Computed values

## monoclinic Cr2AgS4 (space group No. 12)
DFT (r2SCAN) results
mean atomic volume: 18.4 Å³ per atom

## Ba2InV3O11 (space group P21/c)
DFT (r2SCAN) results
mean atomic volume: 14.9 Å³ per atom

## orthorhombic Lu3O4Br (space group No. 63)
DFT (r2SCAN) results
mean atomic volume: 16.2 Å³ per atom

## rhombohedral Zn4MgY3 (space group No. 166)
DFT (r2SCAN) results
mean atomic volume: 21.4 Å³ per atom

## trigonal VZn2Rb3F9 (space group No. 164)
r²SCAN+U results
mean atomic volume: 14.1 Å³ per atom

## La2Np2O9 (space group P-1)
r²SCAN+U results
mean atomic volume: 14.7 Å³ per atom

## trigonal AlScCu2O4 (space group No. 164)
DFT (r2SCAN) results
mean atomic volume: 11.3 Å³ per atom

## tetragonal CrMo2W (space group No. 123)
DFT (r2SCAN) results
mean atomic volume: 14.8 Å³ per atom

## orthorhombic InZnSr3 (space group No. 63)
DFT (r2SCAN) results
mean atomic volume: 36.4 Å³ per atom

## cubic AgLiK2F6 (space group No. 225)
DFT (r2SCAN) results
mean atomic volume: 13.6 Å³ per atom

## hexagonal Co3W2Si (space group No. 194)
DFT (r2SCAN) results
mean atomic volume: 11.8 Å³ per atom

## monoclinic ZnNi3Si5 (space group No. 15)
DFT (r2SCAN) results
mean atomic volume: 13.1 Å³ per atom

## tetragonal GaPSe4 (space group No. 112)
r²SCAN+rVV10 results
mean atomic volume: 27.5 Å³ per atom

## tetragonal PdRuLa2C (space group No. 123)
DFT (r2SCAN) results
mean atomic volume: 21.7 Å³ per atom

## CuGa2Cl8 (space group P21/c)
r²SCAN+U+rVV10 results
mean atomic volume: 25.4 Å³ per atom
experiment: volume 26.94 Å³/atom (diffraction)

## orthorhombic Nb2LaN3 (space group No. 71)
DFT (r2SCAN) results
mean atomic volume: 13.2 Å³ per atom

## orthorhombic Al4Ga4La3 (space group No. 71)
DFT (r2SCAN) results
mean atomic volume: 22.4 Å³ per atom

## Y5MgZn6 (space group Immm)
DFT (r2SCAN) results
mean atomic volume: 21.8 Å³ per atom

## tetragonal Ru4TiSr10O20 (space group No. 139)
DFT (r2SCAN) results
mean atomic volume: 13.7 Å³ per atom

## rhombohedral AuPd2Ni (space group No. 166)
DFT (r2SCAN) results
mean atomic volume: 14.8 Å³ per atom

## monoclinic AlAuS2 (space group No. 15)
DFT (r2SCAN) results
mean atomic volume: 19.0 Å³ per atom

## tetragonal YBa2HO3 (space group No. 129)
DFT (r2SCAN) results
mean atomic volume: 18.9 Å³ per atom

## RbCoVCl6 (space group C2)
r²SCAN+U+rVV10 results
mean atomic volume: 27.4 Å³ per atom

## hexagonal Ir3Nb (space group No. 194)
DFT (r2SCAN) results
mean atomic volume: 14.8 Å³ per atom
experiment: Ir3Nb (Pm-3m): volume 14.72 Å³/atom (diffraction)

## SrCaGa4 (space group Immm)
DFT (r2SCAN) results
mean atomic volume: 24.4 Å³ per atom

## Cr2Pt9Zn (space group P4/mmm)
DFT (r2SCAN) results
mean atomic volume: 14.8 Å³ per atom

## tetragonal Bi2Au2Ba (space group No. 129)
r²SCAN+rVV10 results
mean atomic volume: 28.6 Å³ per atom

## orthorhombic Pt2Pd2La3Ge4 (space group No. 71)
DFT (r2SCAN) results
mean atomic volume: 21.4 Å³ per atom

## NaGaBr2 (space group P4/mmm)
r²SCAN+rVV10 results
mean atomic volume: 28.0 Å³ per atom

## orthorhombic CuTi2B2 (space group No. 65)
DFT (r2SCAN) results
mean atomic volume: 10.8 Å³ per atom

## FePd5Cu6 (space group Immm)
DFT (r2SCAN) results
mean atomic volume: 13.1 Å³ per atom

## rhombohedral Al2ZnCuSc4 (space group No. 166)
DFT (r2SCAN) results
mean atomic volume: 18.7 Å³ per atom